Computed values

- α-MnS (Fm-3m): HSE06 calculated least direct gap 3.42 eV
- NaInS₂ (R3̄m): HSE06 calculated least direct gap 3.05 eV, density 4.00 g/cm³, energy above competing phases -58 meV/atom
- pyrochlore lanthanum stannate: HSE06 calculated least direct gap 4.40 eV; vs measured: optical gap = 3.93 eV (cubic, hydrothermal powder, 13 nm crystallites, from absorption edge, UV-vis diffuse reflectance)
- ZnGa2O4 (P4122): HSE06 calculated least direct gap 3.68 eV, calculated band gap with spin-orbit coupling 3.68 eV
- CaSnTe₂ (P4/nmm): HSE06 calculated least direct gap 0.91 eV
- Li₂ThAs₂ (P3̄m1): r2SCAN calculated least direct gap 1.66 eV, calculated band gap with spin-orbit coupling 1.31 eV
- Li3GaF6 (P21/c): r2SCAN+D4 calculated least direct gap 7.81 eV
- NaAgIn₂O₄ (P6₃/mmc): HSE06 calculated least direct gap 2.97 eV, calculated band gap with spin-orbit coupling 2.09 eV
- InSbSe (P2/m): HSE06 calculated least direct gap 1.09 eV
- Sr2CaAlO4F (Fmmm): HSE06 calculated least direct gap 6.49 eV
- Cu₃Be₂B₃S₈ (P4̄): HSE06 calculated least direct gap 2.89 eV, density 3.63 g/cm³, energy above competing phases 22 meV/atom
- CoRu₃Sb₉Te₃ (R3̄): r2SCAN calculated least direct gap 0.39 eV
- KLaSn₃Se₅ (R3m): r2SCAN calculated least direct gap 1.28 eV
- Cu₂ZnSiSe₃S (Cm): HSE06 calculated least direct gap 1.78 eV, calculated band gap with spin-orbit coupling 1.75 eV, density 4.92 g/cm³, energy above competing phases 10 meV/atom
- strontium selenite (P2₁/m): HSE06 calculated least direct gap 5.11 eV, calculated band gap with spin-orbit coupling 5.11 eV
- HgZn3Sb8 (P21): HSE06 calculated least direct gap 0.99 eV
- Li₂SrGeTe₄ (I4̄2m): HSE06+D3 calculated least direct gap 0.59 eV, density 5.04 g/cm³
- PbHfO₄ (P2₁2₁2): HSE06 calculated least direct gap 2.99 eV, density 9.70 g/cm³, energy above competing phases 36 meV/atom
- MgCdP₄ (Pc): HSE06 calculated least direct gap 2.40 eV
- TlHg₃Cd₃GeAs₃Se₁₂ (R3): HSE06 calculated least direct gap 2.53 eV
- barium tellurite (R3m): r2SCAN calculated least direct gap 1.69 eV; vs measured: BaTeO3 (P21/m): smallest direct gap = 3.8 eV (powder, diffuse reflectance)
- Mg5Al6O14 (Pmma): HSE06 calculated least direct gap 5.97 eV
- Cs₃AsTe₃ (P2₁3): HSE06 calculated least direct gap 2.24 eV
- ZnAlSiAsTe₃ (Cm): HSE06 calculated least direct gap 0.51 eV, density 4.91 g/cm³, energy above competing phases 80 meV/atom